Simulation summary

Task: estimate the HSE06 result for monoclinic InGaO3.
Answer: theoretical band gap 3.42 eV
When InGaO3 (C2/m) is measured, the band gap is 3.3 eV (β-Ga2O3 type, approximate).

Q: What does r²SCAN give for V3Ru5CuGe (space group R3m, no. 160)?
A: The theoretical band gap is 0.00 eV.

Q: What does r²SCAN give for GeSi2P4 (space group I-42m, no. 121)?
A: The theoretical band gap is 0.41 eV.

Q: What does HSE06 give for CsSn3BiSb2 (space group Pnma, no. 62)?
A: The theoretical band gap is 0.81 eV.

Task: estimate the HSE06 result for LiAlSiS4 (space group I222, no. 23).
Answer: theoretical band gap 4.70 eV

Q: What does HSE06 give for Mg2ZnAs2 (space group I41/acd)?
A: The theoretical band gap is 1.58 eV.

Q: What does HSE06 give for Ge7Si5 (space group P31m, no. 157)?
A: The theoretical band gap is 0.80 eV.

Task: estimate the HSE06 result for ordered Ga0.5Al1.5O3 (space group P-1, no. 2).
Answer: theoretical band gap 5.77 eV
When Ga0.5Al1.5O3 (alloy, R-3c) is measured, the band gap is 7.88 eV (film, XPS energy-loss onset).

Q: What does HSEsol give for BiTiTaO6 (space group Pna21)?
A: The theoretical band gap is 3.81 eV.

Task: estimate the HSE06 result for Se5S (space group P2/c).
Answer: theoretical band gap 1.59 eV

Task: estimate the HSE06 result for Ge5P12Se5 (space group P21/m, no. 11).
Answer: theoretical band gap 0.67 eV

Task: estimate the r²SCAN result for Mg2AlTi9N12 (space group P2/m, no. 10).
Answer: theoretical band gap 0.00 eV

Task: estimate the HSE06 result for Mg4P6N12Te (space group P63mc, no. 186).
Answer: theoretical band gap 4.94 eV

Q: What does HSE06 give for Bi8SiF6 (space group C2/c, no. 15)?
A: The theoretical band gap is 0.53 eV.

Q: What does r²SCAN give for BiIn2S4 (space group P4/nnc, no. 126)?
A: The theoretical band gap is 2.33 eV.

Task: estimate the r2SCAN+rVV10 result for Ba8InGaSb6O24 (space group I-4m2).
Answer: theoretical band gap 0.82 eV

Q: What does r²SCAN give for MgZn2P2 (space group P-3m1, no. 164)?
A: The theoretical band gap is 0.93 eV.

Q: What does HSE06 give for RbBaP (space group P63/mmc, no. 194)?
A: The theoretical band gap is 1.31 eV.

Q: What does HSE06 give for CaMnNCl (space group Pmmn, no. 59)?
A: The theoretical band gap is 1.87 eV.

Q: What does r2SCAN+U give for Nb2VO4 (space group Pnnm)?
A: The theoretical band gap is 1.36 eV.

Task: estimate the DD-r2SCANH with spin-orbit coupling result for ordered Hf0.75Zr0.25O2 (space group I-42m, no. 121).
Answer: theoretical band gap 6.93 eV

Task: estimate the HSE06 result for PbHfO3 (space group R-3).
Answer: theoretical band gap 3.94 eV
Measurements on PbHfO3 (perovskite, Pbam) find a band gap of 3.4 eV (optical measurement).

Q: What does HSE06 give for NaCu3S2 (space group R-3m)?
A: The theoretical band gap is 1.77 eV.

Q: What does HSE06 give for chalcopyrite CuAlS2 (space group I-42d, no. 122)?
A: The theoretical band gap is 3.16 eV.
Experimentally, it has a band gap of 3.5 eV (chalcopyrite, direct).